First-principles data

Q: What does HISS give for the neutral Te vacancy in Hg2CdSeTe2 (space group I-4m2, tetragonal) (calculated in a cell of 30 atoms)?
A: The calculated largest gap near EF is 1.257 eV and the calculated HOMO-LUMO energy gap ΔEHL is 1.257 eV.

As measured, undoped CdSiP2 (I-42d) has a band gap of 2.2 eV.
Task: estimate the HSEsol result for Cd-site Bi in cadmium silicon diphosphide (space group I-42d, tetragonal) (1 of 10 replaced) (remark: doubtful: the moment doesn't fit the electron count, so bands are partly filled on this k-mesh).
Answer: calculated largest gap near EF 0.555 eV, calculated HOMO-LUMO energy gap ΔEHL 0.000 eV, total spin magnetic moment of the cell 0.750 μB and largest local magnetic moment (spin contribution) 0.152 μB

Q: What does HSE06+D3(BJ) give for a neutral In vacancy (site 5 of 7) in In7GaSe7S (space group Pm) (32-atom cell)?
A: The calculated largest gap near EF is 0.970 eV and the calculated HOMO-LUMO energy gap ΔEHL is 0.000 eV.

Q: What does r²SCAN+D3(BJ) give for ZnN6 (space group P1, triclinic)?
A: The calculated largest gap near EF is 3.886 eV and the calculated HOMO-LUMO energy gap ΔEHL is 3.886 eV.

Q: What does B3LYP give for the neutral Y vacancy in YKRb2F6 (space group P21/c, monoclinic) (calculated in a cell of 40 atoms)?
A: The calculated largest gap near EF is 4.131 eV, the calculated HOMO-LUMO energy gap ΔEHL is 1.003 eV, the total spin magnetic moment of the cell is 3 μB and the largest local magnetic moment (spin contribution) is 0.494 μB.

As measured, undoped Sb2SeTe2 (R-3m) has a band gap of 0.34 eV (296 K, optical transmission).
Q: What does M06 give for Se-site S in tetradymite-type Sb2SeTe2 (space group R-3m, rhombohedral) (1 of 13 replaced)?
A: The calculated largest gap near EF is 1.213 eV and the calculated HOMO-LUMO energy gap ΔEHL is 1.213 eV.

Q: What does WC give for O-site S in BiLaCa2O6 (space group R-3, rhombohedral) (16.7% S substitution) (remark: doubtful)?
A: The calculated largest gap near EF is 1.922 eV.

Q: What does N12-SX give for RbCuC2 (space group P42/mmc)?
A: The calculated largest gap near EF is 3.013 eV and the calculated HOMO-LUMO energy gap ΔEHL is 3.013 eV.

Q: What does Hartree-Fock give for ordered W0.75Mo0.25S1.25Te0.75 (space group Pm, monoclinic) (remark: doubtful: the k-mesh, or the interpolation on it, may be too coarse)?
A: The calculated largest gap near EF is 1.829 eV and the calculated HOMO-LUMO energy gap ΔEHL is 1.829 eV.

Q: What does HISS give for Sr substituting for Tb in Ba3Tb2O5Cl2 (space group I4/mmm) (1 in 4) (remark: doubtful)?
A: The calculated largest gap near EF is 2.060 eV.

Task: estimate the r2SCAN result for Zn-site In in zinc metasilicate ilmenite (1 of 8 replaced).
Answer: calculated largest gap near EF 3.808 eV and calculated HOMO-LUMO energy gap ΔEHL 0.000 eV

Q: What does LDA give for K-site Cs (site 1 of 2) in ordered K2CuP0.5Sb0.5 (space group Amm2, orthorhombic) (1 of 16 replaced)?
A: The calculated largest gap near EF is 0.933 eV and the calculated HOMO-LUMO energy gap ΔEHL is 0.933 eV.

Q: What does HSE06 give for VHfF6 (space group Fm-3m, cubic)?
A: The calculated largest gap near EF is 3.903 eV, the calculated HOMO-LUMO energy gap ΔEHL is 3.903 eV and the largest local magnetic moment (spin contribution) is 2.455 μB.

Q: What does HSE06 give for a neutral Sb vacancy in Cs2AuSb (space group Cmcm) (32-atom cell)?
A: The calculated largest gap near EF is 0.871 eV, the total spin magnetic moment of the cell is 1 μB and the largest local magnetic moment (spin contribution) is 0.028 μB.

Task: estimate the r2SCAN result for Ga-site In in GaCdNO (space group Pca21, orthorhombic) (1 of 8 replaced).
Answer: calculated largest gap near EF 0.724 eV and calculated HOMO-LUMO energy gap ΔEHL 0.724 eV

Experimentally, ZnSiP2 (chalcopyrite, I-42d) has a band gap of 2.13 eV (300 K, pseudodirect, undoped).
Task: estimate the HSE06 result for W substituting for Si in chalcopyrite ZnSiP2 (space group I-42d) (1 in 8).
Answer: calculated largest gap near EF 0.708 eV, calculated HOMO-LUMO energy gap ΔEHL 0.708 eV, total spin magnetic moment of the cell 2 μB and largest local magnetic moment (spin contribution) 1.317 μB

Task: estimate the RS-DDH result for a neutral Se interstitial in Ac2MnO2Se2 (space group P-1) (28-atom cell).
Answer: calculated largest gap near EF 2.660 eV, calculated HOMO-LUMO energy gap ΔEHL 2.660 eV, total spin magnetic moment of the cell 0.000 μB and largest local magnetic moment (spin contribution) 4.207 μB

Experimentally, SrHfO3 (cubic perovskite, Pm-3m) has a band gap of 6.1 eV.
Task: estimate the HSE06 result for tetragonal strontium hafnium oxide.
Answer: calculated largest gap near EF 5.644 eV and calculated HOMO-LUMO energy gap ΔEHL 5.644 eV

Task: estimate the r²SCAN50 result for BaBr2F8 (space group I-4).
Answer: calculated largest gap near EF 9.265 eV and calculated HOMO-LUMO energy gap ΔEHL 9.265 eV

Q: What does HSE06 give for CoLaC2 (space group P41, tetragonal)?
A: The calculated largest gap near EF is 0.392 eV and the calculated HOMO-LUMO energy gap ΔEHL is 0.392 eV.

Q: What does DD-PBE0 give for Se-site P (site 2 of 3) in ordered BaSe1.5S0.5 (space group P1, triclinic) (1 of 18 replaced)?
A: The calculated largest gap near EF is 1.516 eV, the calculated HOMO-LUMO energy gap ΔEHL is 1.516 eV, the total spin magnetic moment of the cell is 1 μB and the largest local magnetic moment (spin contribution) is 0.305 μB.

Experiment gives undoped Hg3Cs2Se4 (Ibam) a band gap of 2.1 eV.
Q: What does r2SCAN give for a neutral native Cs interstitial in Hg3Cs2Se4 (space group C2/m, monoclinic) (calculated in a cell of 36 atoms) (remark: doubtful: the moment doesn't fit the electron count, so bands are partly filled on this k-mesh)?
A: The calculated largest gap near EF is 0.949 eV and the calculated HOMO-LUMO energy gap ΔEHL is 0.000 eV.

Experimentally, undoped MgSe (zincblende, F-43m) has a band gap of 4.0 eV.
Task: estimate the GW (G0W0@r²SCAN) result for Se-site S in zincblende magnesium selenide (1 of 27 replaced).
Answer: calculated largest gap near EF 4.220 eV and calculated HOMO-LUMO energy gap ΔEHL 4.220 eV

Experimentally, undoped KCuZrSe3 (Cmcm) has a band gap of 0.9 eV (powder, diffuse reflectance).
Q: What does HSE06 give for As substituting for Se (3-fold site) in KCuZrSe3 (space group Cmcm) (1 in 18)?
A: The calculated largest gap near EF is 0.827 eV and the calculated HOMO-LUMO energy gap ΔEHL is 0.000 eV.